How well do first-principles methods describe HoNiBi (F-43m)?

### Lattice constant a
| source | value | notes |
|---|---|---|
| DFT (PBEsol) | 6.398 Å | calculated |
| lab | 6.391 Å | polycrystal, powder X-ray diffraction |